Simulation summary

Compound; Symmetry; Method; Result; expt.
AgReF₆; P4₂/mcm; DFT-HSE06; calculated band gap 1.95 eV; -
AgCd₂InS₄; I-42m; r2SCAN+rVV10; "density 4.85 g/cm³; energy above competing phases 5 meV/atom; cohesive energy 3.25 eV/atom"; -
CuTaO3; R-3c; DFT-HSE06; calculated least direct gap 2.14 eV; band gap = 2.23 eV (powder, diffuse reflectance)
Th5C; R-3m; phonons alone in r2SCAN, at 300 K; mean free path of electrons at 300 K in r2SCAN 3.0 nm; -
Na₅GaGe₂; P2₁/m; DFT-r2SCAN; "shear modulus 12 GPa; Young's modulus 31 GPa"; -
(311)-oriented SrPd₂Sn₄ surface; Cmcm; r2SCAN+rVV10; work function 3.91 eV; -
La₃InTe₆; Cmc2₁; r2SCAN with the gap of HSE06, with independent particles; highest principal refractive index at 1550 nm 2.96; -
ScPt₂In₂; Pmmn; r2SCAN+rVV10; magnetic moment 0.00 μB per atom; -
UCo2Ge2; I4/mmm; DFT-r2SCAN; formation energy -0.41 eV per atom; -
Ba3Al3Si2; Cmcm; DFT-r2SCAN; formation energy -0.39 eV per atom; -
Sc₆O₅; C2/m; DFT-r2SCAN; "shear modulus 84 GPa; Young's modulus 216 GPa"; -
HfTaN; P4/nmm; DFT-r2SCAN; "ratio of the second-greatest to the greatest of the three principal plasma energies 1; share of sunlight that a flat surface absorbs 42 %; transmittance of daylight through a film 200 nm thick 0.00 %; plasmonic quality −ε1/ε2 at 555 nm 0.35; reflectance at 555 nm 53 %; contrast of the reflectance between polarisations at 555 nm 6 points"; -